First-principles data

PBE run on ordered Hf0.5Ti0.5O2 [P-421m, #113], under uniaxial strain of +1% in the [100] direction finished: unit-cell parameter c = 6.193 Å, ρ_calc = 6.858 g cm⁻³, mean distance to the closest neighbouring atom = 1.986 Å, shortest O–X distance (X in the first shell) = 1.948 Å, longest O–X distance (X = first-shell neighbor) = 2.093 Å, mean ε_trans = -0.357 %; vs experimental value: unstrained Hf0.5Ti0.5O2 (Pbcn): density = 7.21 g/cm³
r2SCAN run on YScInN3 (yttrium scandium indium nitride) [I4mm, #107], +2% (100) biaxial strain finished: unit-cell parameter c = 14.33 Å, ρ_calc = 6.020 g cm⁻³, mean distance to the closest neighbouring atom = 2.281 Å, εzz (z normal to the (100) plane) = -1.022 %
PBE run on Fe2CoAu intermetallic [P4/mmm, #123] (remark: doubtful) finished: unit-cell parameter c = 5.619 Å, mean distance to the closest neighbouring atom = 2.497 Å
PBE run on InGa2Al3N6 (indium gallium aluminum nitride) [P3m1, #156], -1.6% (10-10) biaxial strain finished: unit-cell parameter c = 15.56 Å, ρ_calc = 4.998 g cm⁻³, mean distance to the closest neighbouring atom = 1.920 Å, shortest Ga–X distance (X in the first shell) = 1.956 Å, longest Ga–X distance (X = first-shell neighbor) = 1.969 Å, εzz (z normal to the (10-10) plane) = 1.058 %
r2SCAN run on TiVC2 [R-3m], +2% biaxial strain in the (11-20) plane finished: unit-cell parameter c = 14.99 Å, ρ_calc = 5.212 g cm⁻³, mean distance to the closest neighbouring atom = 2.115 Å, shortest Ti–X distance (X in the first shell) = 2.158 Å, longest Ti–X distance (X = first-shell neighbor) = 2.186 Å, εzz (z normal to the (11-20) plane) = -0.973 %
PBEsol run on ordered Hf0.5Zr0.25Ti0.25O2 [I-4, #82], -2.4% (100) biaxial strain finished: unit-cell parameter c = 10.11 Å, ρ_calc = 8.249 g cm⁻³, mean distance to the closest neighbouring atom = 1.958 Å, shortest Ti–X distance (X in the first shell) = 1.829 Å, longest Ti–X distance (X = first-shell neighbor) = 1.873 Å, εzz (z normal to the (100) plane) = 1.600 %
PBEsol run on FeCoPd intermetallic [I4mm, #107] (remark: doubtful) finished: unit-cell parameter c = 9.965 Å
PBEsol run on Cs3ZnCl5 (cesium zinc chloride) [I4/mcm, #140], under uniaxial strain of +0.5% in the [100] direction finished: unit-cell parameter c = 14.32 Å, ρ_calc = 3.554 g cm⁻³, mean distance to the closest neighbouring atom = 2.783 Å, shortest Cs–X distance (X in the first shell) = 3.386 Å, longest Cs–X distance (X = first-shell neighbor) = 3.788 Å, mean ε_trans = -0.148 %; vs experimental value: unstrained Cs3ZnCl5 (I4/mcm): a = 9.242, c = 14.493 Å (292 K, diffraction)
r2SCAN run on hexagonal Si2V, -4.5% (10-10) biaxial strain finished: unit-cell parameter c = 6.037 Å, ρ_calc = 5.102 g cm⁻³, mean distance to the closest neighbouring atom = 2.379 Å, shortest V–X distance (X in the first shell) = 2.395 Å, longest V–X distance (X = first-shell neighbor) = 2.716 Å, εzz (z normal to the (10-10) plane) = 1.992 %; vs experimental value: unstrained Si2V (CrSi2 type, P6222): density = 4.71 g/cm³ (X-ray); unstrained Si2V (hexagonal, P6222): c = 6.359 Å
PBEsol run on PtCu5 intermetallic [P4/mmm, #123] (remark: doubtful) finished: unit-cell parameter c = 9.739 Å
r2SCAN run on BO4V [I-4, #82] finished: unit-cell parameter c = 7.242 Å, ρ_calc = 2.465 g cm⁻³, mean distance to the closest neighbouring atom = 1.503 Å, shortest V–X distance (X in the first shell) = 1.707 Å, longest V–X distance (X = first-shell neighbor) = 1.707 Å
rev-vdW-DF2 run on Sn2Ti2SSe7 [P3m1], +2.4% uniaxial strain along [11-20] (remark: doubtful) finished: unit-cell parameter c = 23.98 Å, mean distance to the closest neighbouring atom = 2.616 Å